Simulation summary

formula; symmetry; case; method; remark; result; measured
InGaN2; R-3m; (010) surface, 4.8 Å film; r2SCAN; -; work function φ 4.8 eV; -
Cu; #225; -; PBEsol; -; atomic volume 11 Å^3/atom; volume 11.49 Å³/atom (180 K, diffraction)
ordered Sn0.5Ge0.5S2; -; neutral tin vacancy defect in a sheet, 24 atoms per supercell; LAK; -; "theoretical width of the largest electronic gap close to EF 1.708 eV; theoretical energy gap between occupied and unoccupied states 1.708 eV"; -
rutile-type SiO2(100) surface; -; d_slab = 10.5 Å; vdW-DF-cx; doubtful: it includes the strain energy of another functional's geometry; surface energy γ 1.6 J m-2; SiO2 (phase not stated): mean surface energy 0.2577 J/m² (powder, filler surface in air, sum of dispersion and polar components, gravimetric wetting measurement)
CaLiSb; #129; with +1% equibiaxial strain parallel to (001) in the ordered crystal's frame; PBEsol; -; "a-axis lattice constant 4.525 Å; c-axis lattice parameter 7.202 Å"; -
Ga2AsBi; R3m; (11-20) surface, 10.5 Å film; revPBE; -; electron affinity (EA) 3.7 eV; -
TiTaC2(110) surface; #123; d_slab = 8.8 Å; AM05; doubtful: it includes the strain energy of another functional's geometry; surface energy γ 1.8 J m-2; -
ordered W0.5Mo0.5Se2; #59; 2D form, 1L; HSE06+D3(BJ)-ATM; -; theoretical direct gap Eg,dir 2.052 eV; bulk W0.5Mo0.5Se2 (alloy, P63/mmc): smallest direct gap 1.56 eV (optical absorption at room temperature)
ZrSiTe(100) surface; #129; d_slab = 9.2 Å; rSCAN; -; theoretical energy gap 0.0 eV; -
SnSi3C2Ge2; #156; neutral germanium vacancy defect (3-fold site), 32-atom host supercell, chemical potentials taken from the elemental phases; PET-OMAD-S (machine-learned potential); -; energy of formation 1.1 eV; -
SnGe2Si11C2; #8; -; MACE-MPA-0 (machine-learned potential); -; K0 68 GPa; -
Ir3RhO8; #65; neutral rhodium antisite on the iridium site (site 1 of 2), 24-atom host supercell, chemical potentials taken from the elemental phases; LDA; doubtful; energy of formation 0.0 eV; -